DFT results

compound	symmetry	case	theory	remark	result	expt.
CGe3	P-6m2, hexagonal	-	MACE-MPA-0 (machine-learned potential)	-	lowest optical phonon at the zone centre (negative if imaginary) 49.30 cm⁻¹	-
MoS4Ta	P-3m1, trigonal	+1.6% biaxial strain in the (10-10) plane	r2SCAN+rVV10	-	density of states within about 0.4 eV of the Fermi level 0.304 states/eV per atom	-
InGa5SbAs5	P3m1	-1% biaxial strain in the (0001) plane	PBEsol	-	energy relative to the unstrained cell 2.330 meV/atom; mean in-plane stress, positive in tension -1.440 GPa	-
Sc3YGa2N6	Cm	-	PBEsol	-	volume 13.4 Å³/atom	-
fluorite-type barium dichloride	-	-	r2SCAN	-	electron effective mass 0.40 m_e	-
As2GaIn3P2	P-4m2, tetragonal	+3% shear strain between [100] and [001]	rev-vdW-DF2	-	energy relative to the unstrained cell 2.719 meV/atom; shear stress 1.143 GPa	-
KLaO6TiZr	P2/m, monoclinic	-	PBE	doubtful	hole mass (harmonic mean over directions) 1.458 m_e	-
Cu2Te	Fm-3m	-	PET-OMat-S (machine-learned potential)	-	formation energy 0.10 eV/atom	Cu2Te (phase not stated): formation enthalpy -10 kcal/mol (298 K)
trigonal Se	P3221	-	LDA	-	lowest optical phonon at the zone centre (negative if imaginary) 135.2 cm⁻¹	-
Cr2K4O7Rb2	P2_1/c, monoclinic	-	r2SCAN	-	magnetic moment 0.00 μB/atom	-
wurtzite lithium chloride	-	+0.8% uniaxial strain along [0001]	RPBE	-	energy relative to the unstrained cell 0.116 meV/atom; uniaxial stress, positive in tension 0.197 GPa	-
Ga3InSb4	P3m1, trigonal	-	PBE+D3(BJ)	-	formation energy -0.06 eV/atom	-
Pb4Se5Zn	I4/mmm, tetragonal	-	PET-OMat-S (machine-learned potential)	-	formation energy -0.49 eV/atom	-
BiSb (bismuth antimonide)	P2/c, monoclinic	-1% biaxial strain in the (001) plane	PBEsol	-	energy relative to the unstrained cell 2.567 meV/atom; mean in-plane stress, positive in tension -1.309 GPa	-
Se5Ta2	Cmmm, orthorhombic	-	r2SCAN	-	volume 28.4 Å³/atom	-
In (indium metal)	R-3m, rhombohedral	-	LDA	-	volume 25.2 Å³/atom	In (I4/mmm): volume 26.02 Å³/atom (diffraction)
AsB3NP	Cm, monoclinic	-	MACE-MPA-0 (machine-learned potential)	-	bulk modulus 196 GPa	-
Al4AsP2Sb	Cm, monoclinic	on the lattice of Ga4P2AsSb	r2SCAN	-	shear modulus (Hill average) 44.15 GPa; Young's modulus (Hill average) 111.7 GPa; Poisson's ratio (Hill average) 0.265; longitudinal speed of sound in a polycrystal 6.441 km/s; transverse speed of sound in a polycrystal 3.644 km/s	-
post-perovskite calcium ruthenium trioxide	-	-	SevenNet-0 (machine-learned potential)	-	lowest optical phonon at the zone centre (negative if imaginary) 93.90 cm⁻¹	-
AuH4K3O4	Imm2, orthorhombic	-	PBE	doubtful: it includes the strain energy of another functional's geometry	formation energy -0.99 eV/atom	-
S3Se5Sn4	Cm, monoclinic	-3% biaxial strain in the (010) plane	LDA	-	volume 22.4 Å³/atom	-
S4Se2Sn2Ti	P-3m1, trigonal	-1.6% biaxial strain in the (0001) plane	PBE+D3(BJ)	-	strain normal to the (0001) plane 1.110 %	-
NaYBi6	P4/mmm	at 4.5 GPa	PBEsol	-	lattice constant a 4.702 Å; lattice constant c 9.777 Å; density 10.49 g/cm³; mean distance to the nearest neighbour 3.325 Å; shortest distance from Y to its first shell of neighbours 3.325 Å; longest distance from Y to its first shell of neighbours 3.394 Å	-
Al4AsP3	Amm2, orthorhombic	-	PBE	-	lattice constant a 3.932 Å; lattice constant b 7.865 Å; lattice constant c 11.12 Å; density 2.663 g/cm³; mean distance to the nearest neighbour 2.395 Å	-